According to SevenNet-l3i5 (machine-learned potential), anatase titanium dioxide (remark: without LO-TO splitting) has a top zone-centre optical mode of 559 cm-1. In experiments on TiO2 (I41/amd), the highest zone-centre phonon is 639 cm⁻¹ (anatase, powder, Raman).

According to SevenNet-0 (machine-learned potential), PdNiGeSi in Pmn21, #31 (remark: doubtful: it relaxed to a cell whose proportions differ from the given one's by over 8%; without LO-TO splitting) has a top zone-centre optical mode of 371 cm-1.

According to PBE, ScAlO3 (scandium aluminate) in R3c, #161 (remark: without LO-TO splitting) has a top zone-centre optical mode of 678 cm-1.

According to SevenNet-l3i5+D3(BJ) (machine-learned potential), SnGeSb4Te8 in P1, #1 (remark: without LO-TO splitting) has a top zone-centre optical mode of 148 cm-1.

According to PBEsol, scandium aluminum oxide (ScAl3O6) in R3, #146 (ε_[0001] = +1.2%, uniaxial) (remark: without LO-TO splitting) has a top zone-centre optical mode of 701 cm-1.

According to PBEsol, Sn2GePb5 in P3m1 (remark: without LO-TO splitting) has a top zone-centre optical mode of 168 cm-1.

At the MACE-MPA-0 (machine-learned potential) level, ZnCdGe2O6 in R3, #146 (remark: without LO-TO splitting) shows a top zone-centre optical mode of 648 cm-1.

At the PBEsol level, Ag3Ca3PAs2 in P-6, #174 (remark: without LO-TO splitting) shows a top zone-centre optical mode of 255 cm-1.

At the AM05 level, alpha-lithium nitride (under biaxial strain of +1% in the (0001) plane) (remark: without LO-TO splitting) shows a top zone-centre optical mode of 692 cm-1.

According to vdW-DF, molybdenum zirconium nitride (MoZrN2) in P4/mmm, #123 (remark: without LO-TO splitting) has a top zone-centre optical mode of 451 cm-1.

At the non-SCC DFTB (tight binding) level, SiC2 (silicon dicarbide) in P-3m1, #164 (remark: without LO-TO splitting) shows a top zone-centre optical mode of 1164 cm-1.

At the PET-OMat-S (machine-learned potential) level, SrNaIn2 in Fm-3m (-2.4% uniaxial strain along [110], other dimensions held) (remark: without LO-TO splitting) shows a top zone-centre optical mode of 156 cm-1.

According to PET-OMat-S (machine-learned potential), lithium copper zirconium sulfide (LiCuZrS3) in Cmcm, #63 (remark: without LO-TO splitting) has a top zone-centre optical mode of 336 cm-1.

At the PET-OMat-S (machine-learned potential) level, PtLi4 intermetallic in Im-3m, #229 (remark: without LO-TO splitting) shows a top zone-centre optical mode of 436 cm-1.

At the PET-OMAD-S (machine-learned potential) level, copper tantalum selenide (CuTaSe3) in Amm2, #38 (remark: without LO-TO splitting) shows a top zone-centre optical mode of 243 cm-1.

At the PBE level, cubic perovskite potassium tantalate (under biaxial strain of -2% in the (001) plane) (remark: without LO-TO splitting) shows a top zone-centre optical mode of 576 cm-1. As measured, unstrained KTaO3 (cubic perovskite, Pm-3m) has a highest zone-centre phonon of 838 cm⁻¹ (295 K, infrared reflectance).

At the PET-OMAD-S (machine-learned potential) level, Zn2Cd4S5Te in P3m1, #156 (remark: without LO-TO splitting) shows a top zone-centre optical mode of 323 cm-1.

According to LDA, tin zinc oxide (SnZn3O4) in C2/m, #12 (remark: without LO-TO splitting) has a top zone-centre optical mode of 495 cm-1.

At the GFN1-xTB (tight binding) level, ordered Al0.75In0.25P in P-43m, #215 (biaxially strained by +1% in the (001) plane, cell otherwise fixed) (remark: without LO-TO splitting) shows a top zone-centre optical mode of 346 cm-1.

According to MEAM (force field), AlN (aluminum nitride) (biaxially strained by -2.4% in the (0001) plane, cell otherwise fixed) (remark: without LO-TO splitting) has a top zone-centre optical mode of 888 cm-1. In the lab, AlN (F-43m) shows a highest zone-centre phonon of 646 cm⁻¹ (film, infrared spectroscopic ellipsometry).

At the PBEsol level, PtAl4 intermetallic in Ccce, #68 (remark: without LO-TO splitting) shows a top zone-centre optical mode of 366 cm-1.

According to MACE-MPA-0 (machine-learned potential), LaLuTi2O6 in P4/mmm (remark: without LO-TO splitting) has a top zone-centre optical mode of 684 cm-1.

According to PBE, Cd2MgSeTe2 in P3m1, #156 (remark: without LO-TO splitting) has a top zone-centre optical mode of 281 cm-1.

At the rSCAN level, SnSi3 in P3m1 (remark: without LO-TO splitting) shows a top zone-centre optical mode of 467 cm-1.